DFT results

- rocksalt CeS: optB86b-vdW isotropic shear modulus 54.1 GPa, isotropic Young's modulus 136 GPa, isotropic Poisson's ratio 0.258, elastic constant C11 257 GPa, elastic constant C12 12.1 GPa, elastic constant C13 12.1 GPa
- barium iron selenide (BaFe2Se3) [Pnma, no. 62]: BEEF-vdW lattice constant a 12.289 Å, lattice constant b 5.437 Å, lattice constant c 9.370 Å [lab value: a = 11.883, b = 5.414, c = 9.141 Å (5 K, diffraction, on the paper's own axes)]
- Ba2V2Te2O11 [P21/m]: MS2 volume 16.3 Å³/atom [lab value: volume 16.18 Å³/atom (293 K, diffraction)]
- LBO (LiB3O5), on the r2SCAN structure: hybrid DFT (HSE06) computed band gap 8.34 eV [lab value: optical gap 8.0 eV (single crystal, absorption edge at 155 nm)]
- rock-salt CoO [Fm-3m]: PBE+D3 (remark: D3 may have made this false; without LO-TO splitting) highest zone-center phonon 315 cm-1 [lab value: highest zone-centre phonon 336 cm⁻¹ (at room temperature, by infrared reflectivity, on a single crystal)]
- gallium arsenide (GaAs): r2SCANh Debye temperature 357 K [lab value: Debye temperature 355 K (zincblende)]
- samarium scandium oxide (SmScO3) [Pnma, no. 62]: PBE0 electronic permittivity 4.17
- gupeiite (Fe3Si): r2SCAN+D3 bulk modulus 182 GPa
- Bi12GeO20 [I23]: hybrid DFT (HSE06) electronic permittivity 5.26
- rocksalt EuSe: HSE06+D3 elastic constant C33 131 GPa, elastic constant C44 22.9 GPa, elastic constant C66 22.9 GPa [lab value: C44 22.8 GPa (NaCl type, single crystal)]
- MnSiO3 clinopyroxene: optB86b-vdW spin moment of Mn 4.07 μB
- C15 GdAl2: r2SCAN+rVV10 magnetic moment 2.53 μB/atom [lab value: saturation moment per atom 2.37 μB (printed per Gd atom)]